Computed values

formula	space group	system	experimental value	method	remark	result
Nb2AlC MAX phase	P63/mmc, hexagonal	pressure: 6 GPa	-	PBE	-	volume 14.2 Å3/atom
ordered Cd0.25Hg0.75S	Cm, monoclinic	-	-	PBEsol	-	calculated band gap 0.00 eV
ordered Al0.5Ga0.5Sb	P-4m2, tetragonal	-	-	HSEsol	doubtful: it includes the strain energy of another functional's geometry	alloy formation enthalpy from the F-43m parent compounds GaSb and AlSb 3.464 meV per atom
KO3Br	R3m	+3.6% biaxial strain in the (0001) plane	unstrained KO3Br (R3m): a = 6.014, c = 8.156 Å, density 3.24 g/cm³	r2SCAN	-	lattice constant a 6.170 angstrom; volumetric mass density 3.215 g/cm^3; average nearest-neighbor distance ⟨dNN⟩ 1.927 angstrom; shortest K–X distance (X in the first shell) 2.941 angstrom; longest K bond length in the first coordination shell 3.136 angstrom; out-of-plane strain normal to (0001) -4.215 %
B1 TaC	-	-	-	PBEsol	without LO-TO splitting	ω_max(Γ) 563 1/cm
AuAg2Sn	P3m1, trigonal	-	-	LDA	doubtful	mean Fermi velocity ⟨vF⟩ 12.36 10⁵ m/s
Al3Pt	Pm-3n, cubic	-	-	PBEsol	-	formation energy -0.53 eV atom⁻¹
MgGa2GeN4	I-4, tetragonal	-	-	PET-OMAD-S (machine-learned potential)	without LO-TO splitting	ω_max(Γ) 682 1/cm
CsRb3Br4	Pm-3m	-	-	PBE	-	volume 45.3 Å3/atom
Cu2O	Pn-3m, cubic	pressure: 5 GPa	Cu2O (Pn-3m) at ambient pressure: volume 12.96 Å³/atom (diffraction)	rigid-ion Morse (force field)	-	volume 12.5 Å3/atom
KSnAs	P63mc, hexagonal	-	-	PBEsol	-	lowest Γ-point phonon frequency excluding acoustic modes (imaginary reported as negative) 33.81 1/cm; Tr(κL)/3 at room temperature 2.674 W/m·K; phonon thermal conductivity perpendicular to the c-axis at room temperature 3.185 W/m·K; phonon thermal conductivity along the c-axis at room temperature 1.651 W/m·K; average κL at room temperature (isotopically pure) 2.710 W/m·K
NbTa2	P-3m1, trigonal	lattice parameters set to NbMo2 values	-	LDA	-	density of states within about 0.2 eV of the Fermi energy 1.199 states/eV per atom; mean Fermi velocity ⟨vF⟩ 4.324 10⁵ m/s
Na2Li	I4/mcm, tetragonal	-	-	r2SCAN	-	density of states within about 0.2 eV of the Fermi energy 0.473 states/eV per atom; direction-averaged Drude plasma frequency 5.765 eV; in-plane Drude plasma frequency 5.642 eV; bare c-axis plasma frequency ωp,c 6.003 eV; orientation-averaged ρλ product 14.09 10⁻¹⁶ Ω m²; in-plane ρλ product 15.04 10⁻¹⁶ Ω m²
B2 MgAg	-	-	-	PBEsol	-	λep 0.230; electronic mean free path ℓ at room temperature 25.59 nm
AlBN2	P-4m2, tetragonal	-	-	PBEsol on HSE06 bands + SOC	-	isotropically averaged electron mobility μe at room temperature 449.9 cm² V⁻¹ s⁻¹; basal-plane electron mobility at room temperature 453.4 cm² V⁻¹ s⁻¹; electron mobility μe in the c direction at room temperature 442.8 cm² V⁻¹ s⁻¹
Heusler ScPd2Sn	Fm-3m	-	volume 17.19 Å³/atom (diffraction)	PBEsol	-	volume 17.1 Å3/atom
fluorite-type NiSi2	-	pressure: 10 GPa	-	PBEsol	-	calculated band gap 0.00 eV
AgRhO2	R-3m, rhombohedral	-	-	PBE	doubtful: it relaxed to a cell whose proportions differ from the given one's by over 8%	volume 12.9 Å3/atom
ZrTaC2	P4/mmm	-	-	PET-OMAD-S (machine-learned potential)	-	volume 11.7 Å3/atom
ordered Ga0.25Al0.75As	R3m, rhombohedral	-	-	PBEsol	-	volume 22.9 Å3/atom
wurtzite MgS	-	-	MgS (cubic, Fm-3m): density 2.68 g/cm³ (298 K)	PBEsol	-	volumetric mass density 2.079 g/cm^3; average nearest-neighbor distance ⟨dNN⟩ 2.444 angstrom; lattice constant a 4.025 angstrom; lattice parameter c 6.415 angstrom; mean distance d_avg of the 4 nearest atoms from the Mg site 2.446 angstrom
hexagonal LiO	-	-	-	PBEsol	-	mh* (harmonic average over directions) 3.006 m_0
Pd2Si	Fm-3m, cubic	-	-	LDA	without LO-TO splitting	ω_max(Γ) 334 1/cm
Ta2WRu	P4/mmm, tetragonal	-	-	MACE-MPA-0 (machine-learned potential)	without LO-TO splitting	ω_max(Γ) 195 1/cm